According to r²SCAN, Rb<sub>2</sub>WCl<sub>6</sub> (Fm-3m) (1.5 GPa) has a volume per atom of 25.5 Å³/atom. When Rb2WCl6 (Fm-3m) at ambient pressure is measured, the volume is 27.42 Å³/atom (293 K, diffraction).

At the GGA-PBE level, Fe<sub>2</sub>NiSn (Ama2) shows a volume per atom of 13.7 Å³/atom.

According to GGA-PBE, Al<sub>5</sub>InAsSb<sub>5</sub> (Cm) has a volume per atom of 30.0 Å³/atom.

At the GGA-PBEsol level, Al4AsSb3 (R3m) (+2% biaxial strain in the (0001) plane) shows a volume per atom of 28.3 Å³/atom.

According to GGA-PBEsol, Y2In3GaAs6 (Pmm2) (at 4 GPa) has a volume per atom of 21.3 Å³/atom.

At the LDA level, Ba<sub>6</sub>GeSnO<sub>2</sub> (P4/mmm) shows a volume per atom of 30.3 Å³/atom.

At the WC level, Ti<sub>2</sub>WVO<sub>8</sub> (Cmmm) (remark: not the ground state) shows a volume per atom of 10.5 Å³/atom.

At the GGA-PBE level, AuInSSe (R3m) (2 GPa) shows a volume per atom of 20.9 Å³/atom.